We ran r2SCAN on Ag1 Cd2 In1 O4 [I-42m, tetragonal] and found that its density is 6.518 g/cm³, its mean distance to the nearest neighbour is 2.131 Å, its lattice constant a is 5.169 Å, its lattice constant c is 9.755 Å and its mean distance from the Cd site to its 4 nearest neighbours is 2.195 Å.
When ordered AlTe0.5Se0.5 [P-6m2, hexagonal] is calculated with HSE06+D3, the density is 3.805 g/cm³, the mean distance to the nearest neighbour is 2.541 Å, the lattice constant a is 3.906 Å, the lattice constant c is 17.21 Å and the mean distance from the Al site to its 4 nearest neighbours is 2.559 Å.
We ran r2SCAN on In4AsPSb2 [I-4] and found that its density is 5.436 g/cm³, its mean distance to the nearest neighbour is 2.652 Å, its lattice constant a is 6.285 Å, its lattice constant c is 12.51 Å, its mean distance from As to its 4 nearest neighbours is 2.656 Å and its mean distance from P to its 4 nearest neighbours is 2.583 Å.
When As2 Ca2 Mn3 O2 [I-4m2, tetragonal] is calculated with r2SCAN, the density is 4.883 g/cm³, the mean distance to the nearest neighbour is 2.355 Å, the lattice constant a is 4.017 Å, the lattice constant c is 17.99 Å and the mean distance from the Ca site to its 4 nearest neighbours is 2.528 Å.
We ran r2SCAN on Mg3MnO4 [Pm-3m] and found that its density is 4.090 g/cm³, its mean distance to the nearest neighbour is 2.135 Å, its lattice constant a is 4.271 Å and its mean distance from the Mn site to its 6 nearest neighbours is 2.135 Å.
When Ag1 Bi1 Mg1 [C2/m, monoclinic] is calculated with r2SCAN, the density is 7.559 g/cm³, the mean distance to the nearest neighbour is 2.901 Å, the lattice constant a is 8.800 Å, the lattice constant b is 4.938 Å, the lattice constant c is 7.767 Å and the β of the conventional cell is 117.3 °.
When Al2 Ni1 Ti1 [P3m1, trigonal] is calculated with r2SCAN, the density is 4.601 g/cm³, the mean distance to the nearest neighbour is 2.580 Å, the lattice constant a is 2.794 Å, the lattice constant c is 8.567 Å and the mean distance from the Ti site to its 12 nearest neighbours is 2.759 Å.
We ran r2SCAN on Al1 F6 Sr1 [Fm-3m, cubic] (+3.6% (001) biaxial strain) and found that its density is 2.397 g/cm³, its mean distance to the nearest neighbour is 1.878 Å, its shortest distance from F to its first shell of neighbours is 1.784 Å, its longest distance from F to its first shell of neighbours is 1.821 Å and its strain normal to the (001) plane is -0.805 %.
When Cd1 Pb2 S4 Sn1 [R-3m, rhombohedral] is calculated with r2SCAN, the density is 6.575 g/cm³, the mean distance to the nearest neighbour is 2.870 Å, the lattice constant a is 4.101 Å, the lattice constant c is 40.25 Å and the mean distance from the S site to its 6 nearest neighbours is 2.904 Å.
When Al1 Sr5 [R32, rhombohedral] is calculated with r2SCAN, the density is 2.820 g/cm³, the mean distance to the nearest neighbour is 3.924 Å, the lattice constant a is 6.967 Å, the lattice constant c is 19.55 Å and the mean distance from the Al site to its 12 nearest neighbours is 3.989 Å.
When Cu1 In1 Pd2 [P4/mmm, tetragonal] is calculated with r2SCAN, the density is 10.61 g/cm³, the mean distance to the nearest neighbour is 2.751 Å, the lattice constant a is 4.062 Å, the lattice constant c is 3.711 Å and the mean distance from the Pd site to its 12 nearest neighbours is 2.791 Å.
When B2 Mo3 [P4/mbm, tetragonal] is calculated with r2SCAN, the density is 9.046 g/cm³, the mean distance to the nearest neighbour is 2.192 Å, the lattice constant a is 6.011 Å, the lattice constant c is 3.144 Å and the mean distance from the Mo site to its first shell of neighbours is 2.499 Å. Experimentally, it has a density of 9.071 g/cm³ (X-ray density) and a = 6, c = 3.1 Å (tetragonal).
We ran r2SCAN on Li1 Mo1 O4 Rb1 [I-4, tetragonal] and found that its density is 3.237 g/cm³, its mean distance to the nearest neighbour is 1.958 Å, its lattice constant a is 5.768 Å, its lattice constant c is 7.782 Å and its mean distance from the Mo site to its 4 nearest neighbours is 1.768 Å.
We ran r2SCAN on Ru2CuAl [P4/mmm] and found that its density is 9.416 g/cm³, its mean distance to the nearest neighbour is 2.559 Å, its lattice constant a is 4.157 Å, its lattice constant c is 2.986 Å and its mean distance from the Ru site to its 12 nearest neighbours is 2.686 Å.
We ran r2SCAN on Mg1 O4 S1 [F-43m, cubic] and found that its density is 1.700 g/cm³, its mean distance to the nearest neighbour is 1.534 Å, its lattice constant a is 7.776 Å and its shortest distance from Mg to another atom is 1.907 Å. Experiment gives Mg1 O4 S1 (orthorhombic) a density of 2.93 g/cm³.
We ran r2SCAN on O3 Sc2 [R-3, rhombohedral] and found that its density is 3.690 g/cm³, its mean distance to the nearest neighbour is 2.065 Å, its lattice constant a is 5.402 Å, its lattice constant c is 14.73 Å and its mean distance from the Sc site to its 6 nearest neighbours is 2.137 Å. Measurements on O3 Sc2 (D5_3, Ia-3) find a density of 3.89 g/cm³.
When Ru3IrNi2 [P3m1] is calculated with PBEsol, the density is 13.41 g/cm³, the mean distance to the nearest neighbour is 2.534 Å, the lattice constant a is 2.667 Å, the lattice constant c is 12.32 Å and the mean distance from the Ir site to its 12 nearest neighbours is 2.635 Å.
We ran r2SCAN on RbMg4P3 [P4/mmm] and found that its density is 2.354 g/cm³, its mean distance to the nearest neighbour is 2.699 Å, its lattice constant a is 4.346 Å, its lattice constant c is 10.29 Å and its mean distance from the P site to its first shell of neighbours is 2.612 Å.
We ran PBEsol on B2 RhY and found that its density is 8.238 g/cm³, its mean distance to the nearest neighbour is 2.928 Å, its lattice constant a is 3.381 Å and its mean distance from the Y site to its 8 nearest neighbours is 2.928 Å. In the lab, it shows a = 3.407 Å (diffraction).
When Ga3 Ir3 Li1 Mg2 Ni3 [Imm2, orthorhombic] is calculated with r2SCAN, the density is 10.86 g/cm³, the mean distance to the nearest neighbour is 2.534 Å, the lattice constant a is 4.186 Å, the lattice constant b is 12.55 Å, the lattice constant c is 5.925 Å and the mean distance from Mg to its 8 nearest neighbours is 2.584 Å.
When Ge1 Te1 [R-3m, rhombohedral] is calculated with rVV10, the density is 5.534 g/cm³, the mean distance to the nearest neighbour is 2.812 Å, the lattice constant a is 4.128 Å, the lattice constant c is 24.43 Å and the shortest distance from Ge to another atom is 2.812 Å. When Ge1 Te1 (R3m) is measured, the density is 6.2 g/cm³ (approximate).
We ran r2SCAN on N1 Sb1 Ti2 [P63/mmc, hexagonal] and found that its density is 6.626 g/cm³, its mean distance to the nearest neighbour is 2.313 Å, its lattice constant a is 3.254 Å, its lattice constant c is 12.65 Å and its mean distance from the Sb site to its 6 nearest neighbours is 2.865 Å.
When LaScGa2 [P4/mmm] is calculated with r2SCAN, the density is 5.977 g/cm³, the mean distance to the nearest neighbour is 2.997 Å, the lattice constant a is 3.550 Å, the lattice constant c is 7.126 Å and the mean distance from the Ga site to its 13 nearest neighbours is 3.218 Å.
When Mg1 S2 Se1 Zn2 [P3m1, trigonal] is calculated with r2SCAN, the density is 3.821 g/cm³, the mean distance to the nearest neighbour is 2.381 Å, the lattice constant a is 3.938 Å, the lattice constant c is 9.648 Å and the mean distance from the Mg site to its 4 nearest neighbours is 2.427 Å.